We ran HSE06 on kesterite-type Cu2ZnSnS4 and found that its lowest optical phonon at the zone centre (negative if imaginary) is 75.07 cm⁻¹. When alpha-SnS (space group Pnma) (at 1 GPa) is calculated with r²SCAN, the computed smallest direct gap is 1.311 eV. As measured, SnS (alpha-SnS, orthorhombic Pnma) at ambient pressure has a smallest direct gap of 1.3 eV (single crystal, 300 K, spectroscopic ellipsometry). We ran HSE06 on NiInSn (space group Ima2) and found that its volume is 18 Å³ per atom. We ran r²SCAN on KNO2 (space group Amm2) and found that its computed band gap is 2.4 eV. We ran GGA-PBEsol on In2Ga2AsP2Sb (space group P2) (+2% biaxial (100) strain at constant perpendicular cell length) (remark: without LO-TO splitting) and found that its top optical phonon is 292 cm⁻¹. We ran TM on CdBiSbF8 (space group Cm) (remark: doubtful: it includes the strain energy of another functional's geometry) and found that its energy of formation is -2.4 eV per atom. We ran PET-OMAD-S (machine-learned potential) on Cs2ZrCl6 (space group P-3m1) ([1-100] axis strained uniaxially by +1.5%) and found that its lowest optical phonon at the zone centre (negative if imaginary) is 41.18 cm⁻¹. We ran r2SCANh on CsRbPb2STe2 (space group Cm) (under +3.6% shear between [001] and [010]) and found that its computed smallest direct gap is 1.929 eV. We ran HSE06 on ordered NbGa0.5Al1.5 (space group R-3m) (9 GPa) and found that its computed band gap is 0.0 eV. We ran HSE06 on Cd3Zn3S4Te2 (space group P3m1) and found that its mean electron mass is 0.16 electron masses. When Mn2Pd3Cu (space group P4/mmm) is calculated with LDA, the net moment is 0.0 μB per atom. When ordered InBr2.5Cl0.5 (space group P1) is calculated with r2SCAN+D3(BJ), the computed band gap is 3.2 eV. When RaSrSTe (space group R3m) is calculated with r²SCAN, the mean electron mass is 0.42 electron masses. We ran HSE06 on HfTi4Mn (space group P-1) and found that its computed band gap is 0.0 eV. We ran r²SCAN on VPd2Ag (space group P4/mmm) and found that its resistivity times mean free path, ρλ (in the basal plane) is 7.020 10⁻¹⁶ Ω m² and its resistivity times mean free path, ρλ (along c) is 11.91 10⁻¹⁶ Ω m². When MgPd3Ag2 (space group P-3m1) is calculated with r²SCAN, the density is 9.734 g/cm³, the mean distance to the nearest neighbour is 2.728 Å, the lattice constant a is 4.481 Å, the lattice constant c is 5.487 Å and the mean distance from the Ag site to its 8 nearest neighbours is 2.752 Å. When CsMgAs (space group C2/m) is calculated with r²SCAN, the mean distance from the Mg site to its 5 nearest neighbours is 2.824 Å. We ran HSE06 on V4C2SSe (space group P-6m2) and found that its elastic constant C33 is 355.7 GPa, its elastic constant C44 is 122.4 GPa, its Poisson's ratio (Hill average) is 0.326, its longitudinal speed of sound in a polycrystal is 7.189 km/s, its transverse speed of sound in a polycrystal is 3.651 km/s and its elastic Debye temperature is 538.3 K. When AgLaZnIn2 (space group I4mm) is calculated with vdW-DF3-opt1, the computed band gap is 0.0 eV. We ran r²SCAN on Hg2Zn2SSe3 (space group R3m) and found that its energy of formation is -0.5 eV per atom. When ordered Cs0.25K0.75Cl (space group Cmmm) (biaxial ε∥ = +1.5%, (010) plane) is calculated with r2SCAN+D4, the volume is 35 Å³ per atom. When Ta3Ru4Cu (space group Pmmm) (+4.5% [001] uniaxial strain, lateral dimensions fixed) is calculated with r²SCAN, the mean distance to the nearest neighbour is 2.663 Å, the shortest distance from Cu to its first shell of neighbours is 2.692 Å and the longest distance from Cu to its first shell of neighbours is 3.230 Å. When Mg2ScAg (space group P4/mmm) is calculated with r²SCAN, the volume is 21 Å³ per atom. We ran HSE06 on WNb2C3 (space group Cm) and found that its volume is 11 Å³ per atom. When rhombohedral BS is calculated with rev-vdW-DF2, the computed smallest direct gap is 3.182 eV. We ran HSE06 on HfZrIr4Ga2 (space group Cmmm) and found that its bulk modulus is 236 GPa. When CV2 (space group P-3m1) is calculated with r²SCAN, the lowest optical phonon at the zone centre (negative if imaginary) is 217.4 cm⁻¹. We ran HISS on Nb4CuGa (space group I422) and found that its computed band gap is 0.0 eV. We ran HSE06 on Sr4MgCdP2As2 (space group Pm) and found that its mean electron mass is 0.27 electron masses. We ran r²SCAN on In2GaAlSb3P (space group P1) and found that its volume is 29 Å³ per atom. We ran LDA on rock-salt SrO (space group Fm-3m) and found that its shear modulus (Hill average) is 64.24 GPa, its Young's modulus (Hill average) is 160.1 GPa, its elastic constant C11 is 210.3 GPa, its elastic constant C12 is 52.31 GPa and its elastic constant C44 is 55.93 GPa. As measured, it has a shear modulus of 59 GPa (rocksalt), a Young's modulus of 146.9 GPa (240 K, Hill average of single-crystal elastic constants), a C11 of 160.1 GPa (cubic, single crystal, 300 K), a C12 of 45 GPa (NaCl type, single crystal, 298 K, adiabatic) and a C44 of 55.6 GPa (rocksalt). When MoN (space group P6_3/mmc) (biaxial ε∥ = -2.4%, (11-20) plane) is calculated with HSE06, the lowest optical phonon at the zone centre (negative if imaginary) is 130.5 cm⁻¹.